WC-type MoP, +2% biaxial strain in the (11-20) plane, other dimensions held | PET-MAD-S 1.6 (machine-learned potential) | energy relative to the unstrained structure: 17.92 meV/atom | average of the two in-plane principal stresses (tension taken as positive): 9.579 GPa
Ge3SSe5 [P31m] | LDA | mean atomic volume: 21 Å^3/atom
NiPt [Amm2] | PBEsol+SOC | N(E) within ~0.2 eV of E<sub>F</sub>: 1.713 states/eV per atom | largest atomic spin magnetic moment: 0.752 μB | maximum absolute local orbital moment: 0.105 μB [experiment: Ni0.5Pt0.5 (alloy, Fm-3m): ordered moment = 0.28 μB (for Ni, magnetic diffuse neutron scattering)]
Ga4AlN2As3 [R3m] | HSE03 | theoretical band gap E<sub>g</sub>: 0.0 eV
MoCr<sub>4</sub>Ga [F-43m] | optPBE-vdW | N(E) within ~0.2 eV of E<sub>F</sub>: 0.681 states/eV per atom
NaTiS2 [P-3m1], at 15 GPa | r2SCAN | theoretical band gap E<sub>g</sub>: 0.0 eV
Al<sub>6</sub>TeO<sub>12</sub> [R-3] | MS2 | electron band mass: 0.48 m0
Nb<sub>4</sub>Ru<sub>4</sub>CN<sub>3</sub> [Pmm2] | PET-MAD-S 1.6 (machine-learned potential) | relative energy E<sub>rel</sub> (reference: I4mm ordering): -0.563 meV/atom
BeHg<sub>3</sub>Te<sub>4</sub> [I-42m] | PBEsol | C<sub>44</sub>: 24.93 GPa | Poisson's ratio (Hill): 0.326 | longitudinal wave velocity of the polycrystalline aggregate: 3.040 km/s | transverse acoustic velocity v<sub>T</sub> in polycrystalline form: 1.545 km/s | Debye temperature from elastic wave velocities: 164.6 K
Ni<sub>2</sub>Au<sub>3</sub>CuSn<sub>6</sub> [P-31m], +0.5% biaxial strain in the (0001) plane | PBEsol | mean atomic volume: 20 Å^3/atom
NaBaHgBi [F-43m] | AM05 | mean atomic volume: 33 Å^3/atom
SrMnBi<sub>2</sub> [I-4m2] | PBEsol | largest atomic spin magnetic moment: 3.752 μB [experiment: SrMnBi2 (I4/mmm): ordered moment = 3.75 μB (single crystal, for Mn, 10 K, single-crystal neutron diffraction)]
Au<sub>2</sub>Cu<sub>7</sub>Sn<sub>3</sub> [P3m1] | SevenNet-0 (machine-learned potential) | G<sub>VRH</sub>: 14.33 GPa | VRH-averaged elastic modulus E: 40.80 GPa | C<sub>11</sub>: 130.5 GPa | C<sub>12</sub>: 102.3 GPa | C<sub>13</sub>: 65.92 GPa | C<sub>33</sub>: 98.10 GPa
Co2Pt7 [P-31m] | LDA+SOC | magnetization M: 0.6 μ_B/atom
BeCd<sub>3</sub>S<sub>2</sub>Se<sub>2</sub> [R3m] | r2SCAN | E<sub>form</sub>: -0.8 eV/atom
Ir<sub>4</sub>SiGe [Pmn2<sub>1</sub>], +3.6% shear strain between [100] and [001] | HISS | N(E) within ~0.4 eV of E<sub>F</sub>: 0.298 states/eV per atom | energy relative to the unstrained structure: 7.423 meV/atom | shear component of the stress tensor: 4.874 GPa
PbZnSe<sub>2</sub> [Pmmn] | LDA | minimum optical phonon frequency ω<sub>min</sub> at the Γ point (imaginary modes negative): 13.36 cm-1
ScTiMn<sub>2</sub>Cu<sub>8</sub>Ga<sub>4</sub> [I4/mmm] | r2SCAN | calculated density: 7.626 g/cm^3 | mean nearest-neighbour distance: 2.568 Å | lattice parameter a: 6.018 Å | cell length c: 11.90 Å | average of the 14 shortest interatomic distances from the Sc site: 2.807 Å
MgPb<sub>2</sub>SnTe<sub>4</sub> [P2/m] | MS-B86bl (remark: doubtful: it includes the strain energy of another functional's geometry) | E<sub>form</sub>: -0.5 eV/atom
W<sub>4</sub>S<sub>3</sub>Se<sub>5</sub> [Pm], +1.6% biaxial strain in the (001) plane | MS2 | electron band mass: 0.46 m0
Fe<sub>3</sub>Al<sub>2</sub>Si [P-3m1], +2% biaxial strain in the (0001) plane | r2SCAN+SOC (remark: doubtful) | N(E) within ~0.2 eV of E<sub>F</sub>: 0.800 states/eV per atom | largest atomic spin magnetic moment: 0.882 μB | maximum absolute local orbital moment: 0.037 μB
Ca<sub>3</sub>Hf<sub>2</sub>Se<sub>7</sub> [I4/mmm] | HSE06 | theoretical E<sub>g</sub> (direct): 1.211 eV
Ru<sub>5</sub>RhCo<sub>10</sub> [C222] | PET-OMat-S (machine-learned potential) | G<sub>VRH</sub>: 117.5 GPa | VRH-averaged elastic modulus E: 280.6 GPa | Poisson's ratio (Hill): 0.194 | longitudinal wave velocity of the polycrystalline aggregate: 5.424 km/s | transverse acoustic velocity v<sub>T</sub> in polycrystalline form: 3.342 km/s | Debye temperature from elastic wave velocities: 482.0 K
TiSnO<sub>4</sub> [P2<sub>1</sub>2<sub>1</sub>2<sub>1</sub>] | PBEsol | theoretical band gap E<sub>g</sub>: 2.7 eV
hexachlorobenzene (C<sub>6</sub>Cl<sub>6</sub>) | HSE06+D3 | theoretical band gap E<sub>g</sub>: 4.7 eV
TaRuCo2 [P4/mmm], +2.4% uniaxial strain along [100] | r2SCAN | N(E) within ~0.2 eV of E<sub>F</sub>: 0.906 states/eV per atom | mean carrier speed at the Fermi energy: 3.408 10⁵ m/s | energy relative to the unstrained structure: 4.811 meV/atom | σ (uniaxial, tension positive): 5.234 GPa
Hf<sub>3</sub>Zr<sub>3</sub>PdSb<sub>2</sub> [P-62m], +4.5% biaxial strain in the (0001) plane | LDA+SOC | N(E) within ~0.2 eV of E<sub>F</sub>: 0.619 states/eV per atom
alpha′-Ag3In [Pm-3m], +3.6% uniaxial strain along [111], other dimensions held | PBEsol | N(E) within ~0.2 eV of E<sub>F</sub>: 0.299 states/eV per atom | mean carrier speed at the Fermi energy: 12.25 10⁵ m/s | energy relative to the unstrained structure: 10.82 meV/atom | σ (uniaxial, tension positive): 4.917 GPa
TiScBr<sub>6</sub> [R-3] | GAM | N(E) within ~0.2 eV of E<sub>F</sub>: 0.731 states/eV per atom | spin polarization ratio near the Fermi energy: 100 % | largest atomic spin magnetic moment: 0.997 μB
NiVO<sub>4</sub> [P2/c], at 3 GPa | PBEsol | mean atomic volume: 9 Å^3/atom
ZrTiFe<sub>2</sub>Ir<sub>2</sub>In<sub>2</sub> [P-4m2] | PBEsol | mean atomic volume: 15 Å^3/atom
In<sub>4</sub>NSb<sub>3</sub> [I222], at 8 GPa | r2SCAN | mean atomic volume: 22 Å^3/atom